Computed values

AlZnY2 (space group P4/mmm), neutral yttrium-on-aluminum antisite defect (YAl), 32-atom supercell
functional: SOGGA
DOS within ~0.4 eV of EF: 0.869 states/eV per atom

In4PAsSb2 (space group P3m1), (11-20) facet, 11.0 Å thin film
functional: r²SCAN
valence band maximum below the vacuum level: 4.96 eV

scheelite-type VLuO4 (space group I41/a), tantalum-on-lutetium substitution (Ta_Lu), 1 in every 4 substituted
functional: DD-r²SCANH
remark: doubtful
calculated maximum bandgap in the neighbourhood of the Fermi energy: 1.664 eV
measured: undoped VLuO4 (I41/amd): band gap = 3.8 eV (single crystal)

Cu2Ti3O (space group P4132), (0 0 1) facet, 10.0 Å thin film
functional: GGA-PBEsol
calculated bandgap: 0.00 eV

Sn3Si4C3 (space group P1), germanium-on-carbon substitution (GeC) (site 3 of 3), 1 in every 9 substituted
functional: GGA-PBEsol
DOS within ~0.4 eV of EF: 0.177 states/eV per atom

MoTaSi2C4 (space group P3m1)
functional: HSE
DOS within ~0.2 eV of EF: 0.303 states/eV per atom

CdPb2O2Cl2 (space group C2/m)
functional: r²SCAN+rVV10
average volume per atom: 21.4 Å³/atom

WUC2 (space group Pnma), (0 0 1) facet, 16.5 Å thin film
functional: SCAN+rVV10
remark: doubtful: it includes the strain energy of another functional's geometry
specific surface energy: 3.48 J/m^2

Zn4CdMgS6 (space group R3), mercury-on-cadmium substitution (HgCd), 1 in every 4 substituted
functional: GW (G0W0@r²SCAN)
calculated maximum bandgap in the neighbourhood of the Fermi energy: 3.385 eV
calculated E_LUMO − E_HOMO: 3.385 eV

Ru4Rh3Ni (space group P-6m2)
functional: HSE
DOS within ~0.2 eV of EF: 0.834 states/eV per atom

Ag4In5 (space group C2/m), (100) surface, 10.0 Å film
functional: HSE
calculated bandgap: 0.00 eV

BiLa6Se5 (space group C2/m), (0 1 0) facet, 19.5 Å thin film
functional: SOGGA
remark: doubtful: it includes the strain energy of another functional's geometry
specific surface energy: 0.98 J/m^2

HfN (space group P63/mmc), (11-20) facet, 7.9 Å thin film
functional: vdW-DF3-opt2
electron work function: 3.95 eV
measured: HfN (Fm-3m): work function = 3.7 eV

Ge2SSe (space group Pmc21), atomically thin sheet, 1L
functional: GLLB-SC
calculated bandgap: 2.13 eV
measured: bulk Ge2SSe (alloy, Pnma): band gap = 1.38 eV (polarised absorption and photoreflectance)

Cr2Al3 (space group P4132), (001) surface, 12.9 Å film
functional: r²SCAN
remark: doubtful: the cells may be in different spin or electronic states, so their differences needn't come from the stated change
specific surface energy: 0.90 J/m^2

rocksalt ZrN, tantalum-on-zirconium substitution (TaZr), 1 in every 27 substituted
functional: HISS
DOS within ~0.4 eV of EF: 0.266 states/eV per atom